DFT results

| Formula | Space group | System | measured | Functional | Remark | Result |
|---|---|---|---|---|---|---|
| Rh2CoPtAl4 | R-3m | - | - | DFT-HSE06 | - | N(E) within ~0.2 eV of EF 0.144 states/eV per atom; spin polarization ratio near the Fermi energy 25.57 %; maximum local spin moment 1.670 μ_B |
| fcc Co | - | - | Young's modulus = 199.7 GPa (β (fcc), 298 K), C11 = 225 GPa (298 K); Co (ε, hcp, P63/mmc): shear modulus = 77.3 GPa | DFT-PBEsol | - | N(E) within ~0.2 eV of EF 1.146 states/eV per atom; mean Fermi velocity ⟨vF⟩ 3.736 10⁵ m/s; spin polarization ratio near the Fermi energy -73.43 %; Hill shear modulus 115.6 GPa; Hill Young's modulus EH 298.9 GPa; C11 332.0 GPa |
| MnFe2Si | Fm-3m | +1% biaxial strain in the (001) plane | - | DFT-r2SCAN | - | N(E) within ~0.2 eV of EF 0.937 states/eV per atom; mean Fermi velocity ⟨vF⟩ 2.995 10⁵ m/s; spin polarization ratio near the Fermi energy -33.48 %; maximum local spin moment 2.572 μ_B |
| FePd3Ni4 | Immm | - | - | DFT-PBEsol | - | N(E) within ~0.2 eV of EF 1.199 states/eV per atom; spin polarization ratio near the Fermi energy -72.61 %; maximum local spin moment 3.089 μ_B |
| GePoTe | P21/m | - | - | DFT-HSE06 | doubtful | N(E) within ~0.2 eV of EF 0.245 states/eV per atom |
| Ba2RuZnO6 | Fm-3m | - | - | DFT-r2SCAN | not the ground state | N(E) within ~0.2 eV of EF 0.503 states/eV per atom; spin polarization ratio near the Fermi energy 100 %; Hill shear modulus 61.51 GPa; Hill Young's modulus EH 161.1 GPa; maximum local spin moment 1.189 μ_B; polycrystalline Poisson's ratio ν (Hill average) 0.309 |
| Sr2FeTaO6 | P4/mmm | - | - | mBEEF | - | N(E) within ~0.2 eV of EF 0.146 states/eV per atom; spin polarization ratio near the Fermi energy -69.89 % |
| AuCu4In | Cmmm | on the lattice of AuAg4In | - | HLE17 | - | N(E) within ~0.2 eV of EF 0.283 states/eV per atom |
| ZrTiTe4 | P2/m | +1% uniaxial strain along [001] | - | HSE06+D3(BJ) | - | N(E) within ~0.2 eV of EF 0.195 states/eV per atom |
| PdNb2S6 | C2/m | at 2 GPa | - | optB88-vdW | - | N(E) within ~0.2 eV of EF 0.170 states/eV per atom |
| MoTiV4 | F-43m | - | - | DFT-PBEsol | doubtful: the average over energy may be far from the value at the Fermi level itself, and can even change the other way | N(E) within ~0.2 eV of EF 1.610 states/eV per atom |
| AuBiSr | I41md | - | - | HISS+SOC | - | N(E) within ~0.2 eV of EF 0.230 states/eV per atom |